Within DD-r²SCANH, substitutional sodium on the magnesium site in α-Mg2C3 (on 1 of 16 sublattice sites) (remark: doubtful: the run may have ended in a false, metastable or unconverged electronic or spin state) is found to have a calculated largest energy gap near the Fermi level of 2.019 eV, a net spin magnetic moment per cell of 0.500 μB and a maximum site-projected spin moment of 0.063 μB.
monoclinic strontium calcium oxide (Sr5CaO6) in #12 was studied in DD-RSH-CAM, where its calculated largest energy gap near the Fermi level equals 6.513 eV and its calculated energy gap between occupied and unoccupied states equals 6.513 eV.
Within HSE06, substitutional sodium on the yttrium site in M'-TaYO4 in #13 (on 1 of 4 sublattice sites) is found to have a calculated largest energy gap near the Fermi level of 3.501 eV, a calculated energy gap between occupied and unoccupied states of 0.000 eV, a net spin magnetic moment per cell of 2 μB and a maximum site-projected spin moment of 0.453 μB. Experimentally, undoped TaYO4 (P2/c) has a band gap of 5.1 eV (powder, absorption edge and luminescence excitation).
Within DSH, rhombohedral GeSi7 in #160 is found to have a calculated largest energy gap near the Fermi level of 1.097 eV and a calculated energy gap between occupied and unoccupied states of 1.097 eV.
Substitutional silicon on the lithium site (4-fold site) in anticotunnite Li2O (on 1 of 32 sublattice sites) was studied in HSE06, where its calculated largest energy gap near the Fermi level equals 1.973 eV, its calculated energy gap between occupied and unoccupied states equals 1.890 eV, its net spin magnetic moment per cell equals 1 μB and its maximum site-projected spin moment equals 0.085 μB. Experimentally, undoped Li2O (Fm-3m) has a band gap of 8.0 eV.
Within HSE06, substitutional sulfur on the fluorine site in scheelite-type BiLiF4 (on 1 of 16 sublattice sites) is found to have a calculated largest energy gap near the Fermi level of 2.937 eV, a calculated energy gap between occupied and unoccupied states of 1.956 eV, a net spin magnetic moment per cell of 1 μB and a maximum site-projected spin moment of 0.713 μB.
Within rev-vdW-DF2, SO3 in P21/c is found to have a calculated largest energy gap near the Fermi level of 5.049 eV and a calculated energy gap between occupied and unoccupied states of 5.049 eV.
Substitutional aluminum on the gallium site (site 2 of 6) in trigonal Ga3P2As in #156 (on 1 of 24 sublattice sites) was studied in HSE06, where its calculated largest energy gap near the Fermi level equals 1.750 eV and its calculated energy gap between occupied and unoccupied states equals 1.750 eV.
Na2CdSnCl6 in R3 was studied in DD-RSH-CAM, where its calculated largest energy gap near the Fermi level equals 5.013 eV and its calculated energy gap between occupied and unoccupied states equals 5.013 eV.
Substitutional silver on the zinc site in cubic beryllium zinc selenide (Be3ZnSe4) in #215 (on 1 of 8 sublattice sites) was studied in HSE06, where its calculated largest energy gap near the Fermi level equals 3.194 eV, its calculated energy gap between occupied and unoccupied states equals 0.000 eV, its net spin magnetic moment per cell equals 1 μB and its maximum site-projected spin moment equals 0.119 μB.
A neutral H interstitial in Zr2Sn3Se10 in C2/m (30-atom cell) was studied in HSE06+D3(BJ), where its calculated largest energy gap near the Fermi level equals 0.959 eV and its calculated energy gap between occupied and unoccupied states equals 0.000 eV.
Within HSE06, tetragonal rubidium magnesium zinc fluoride (Rb2MgZnF6) in #123 is found to have a calculated largest energy gap near the Fermi level of 7.595 eV and a calculated energy gap between occupied and unoccupied states of 7.595 eV.
Within HSE06, monoclinic barium tungsten oxide (BaWO4) in #11 is found to have a calculated largest energy gap near the Fermi level of 3.834 eV and a calculated energy gap between occupied and unoccupied states of 3.834 eV.
Substitutional cobalt on the calcium site in rhombohedral calcium tin oxide (CaSnO3) in #148 (on 1 of 8 sublattice sites) was studied in HSE06, where its calculated largest energy gap near the Fermi level equals 3.961 eV, its calculated energy gap between occupied and unoccupied states equals 3.961 eV, its net spin magnetic moment per cell equals 3 μB and its maximum site-projected spin moment equals 2.700 μB. When undoped CaSnO3 (R-3) is measured, the band gap is 4.4 eV (powder, optical absorption).
Within HSE06, a neutral vacancy on the cadmium sublattice (site 1 of 4) in trigonal ZnCd2S2Te in #156 (simulation box of 36 atoms) (remark: doubtful: a missing or small moment may come from starting with too little spin, or none) is found to have a calculated largest energy gap near the Fermi level of 1.515 eV, a net spin magnetic moment per cell of 0.000 μB and a maximum site-projected spin moment of 0.031 μB.
Within DD-r²SCANH, substitutional molybdenum on the magnesium site (site 2 of 3) in beta-Mg2SiO4 (on 1 of 16 sublattice sites) (remark: doubtful) is found to have a calculated largest energy gap near the Fermi level of 3.970 eV. In the lab, undoped Mg2SiO4 (forsterite, Pnma) shows a band gap of 8.7 eV (300 K, normal-incidence specular reflectance).